tetragonal copper(I) sulfide [P4212]
functional: r2SCAN+rVV10
calculated band gap Eg of an isolated single layer: 0.09 eV

SmSF [P4/nmm]
functional: DFT-PBE
crystallographic density Dx: 6.37 g/cc
energy relative to competing phases: -27 meV per atom
lab value: density 6.49 g/cm³ (tetragonal PbFCl type, X-ray density)

Th2AsON [Cmmm]
functional: DFT-HSE06
net magnetization: 0.00 μB per atom

cubic Cs2NaVBr6 [Fm-3m]
functional: r2SCAN+rVV10
crystallographic density Dx: 4.30 g/cc
cohesion energy: 3.35 eV atom⁻¹

TaVGa [Cmcm]
functional: DFT-r2SCAN
net magnetization: 0.00 μB per atom

rhombohedral BaNi2(PO4)2 [R-3]
functional: DFT-PBE
net magnetization: 0.00 μB per atom

monoclinic K(HF)2(BF4) [C2/c]
functional: r2SCAN+rVV10
formation energy per atom: -2.62 eV atom⁻¹

orthorhombic CsPtAlO4 [Pmmn]
functional: r2SCAN+rVV10
bulk elastic modulus: 89 GPa

NiMnF4 [I41md]
functional: r2SCAN+U
net magnetization: 0.00 μB per atom

monoclinic potassium perchlorate [P21/m]
functional: DFT-PBE
volume per atom: 16.7 Å^3/atom
lab value: KClO4 (Pnma): volume 14.80 Å³/atom (120 K, diffraction)

monoclinic Hf(TeO3)2 [P21/c]
functional: DFT-PBE
crystallographic density Dx: 5.10 g/cc
cohesion energy: 5.15 eV atom⁻¹

monoclinic ordered ZrI0.5Br1.5 [Pm]
functional: DFT-HSE06
calculated minimum vertical gap between the valence and conduction bands: 1.09 eV

trigonal Li2SrMgP2 [P3m1]
functional: DFT-r2SCAN
net magnetization: 0.00 μB per atom

double perovskite Sr2CaIrO6
functional: DFT-r2SCAN
crystallographic density Dx: 6.07 g/cc
energy relative to competing phases: -42 meV per atom
cohesion energy: 5.35 eV atom⁻¹

LiTiCo2H6 [Fm-3m]
functional: DFT-r2SCAN
G: 64 GPa
elastic modulus: 167 GPa

hexagonal Ta4Si3 [P6/mmm]
functional: DFT-r2SCAN
formation energy per atom: -0.21 eV atom⁻¹

cubic Li2EuSn [Fm-3m]
functional: DFT-r2SCAN
volume per atom: 21.8 Å^3/atom

monoclinic As2Se2S [P21]
functional: HSE06+D3
formation energy per atom: -0.08 eV atom⁻¹

tetragonal Ta5Ni4As4 [I4/m]
functional: DFT-r2SCAN
crystallographic density Dx: 12.82 g/cc
energy relative to competing phases: 48 meV per atom
cohesion energy: 5.84 eV atom⁻¹
density of states at the Fermi energy: 0.39 per eV per atom

rhombohedral CuFeF6 [R-3]
functional: r2SCAN+U
largest local moment: 4.01 Bohr magnetons
μ_0M_s: 0.37 T
energy gain of the FM state over the most stable alternative spin configuration: -196 meV per magnetic atom

NaPt6Zn4In [Cmmm]
functional: DFT-r2SCAN
G: 60 GPa
elastic modulus: 160 GPa

orthorhombic LaO(O3) [Pcca]
functional: r2SCAN+rVV10
remark: the magnetic order is undecided
net magnetization: 0.00 μB per atom

monoclinic cesium hexachlorotantalate [C2/c]
functional: r2SCAN+rVV10
formation energy per atom: -1.93 eV atom⁻¹
lab value: CsTaCl6 (phase not stated): formation enthalpy -1410 kJ/mol (single crystal, 298 K)

monoclinic IrAsTe2Cl [P21]
functional: DFT-HSE06
calculated minimum vertical gap between the valence and conduction bands: 1.20 eV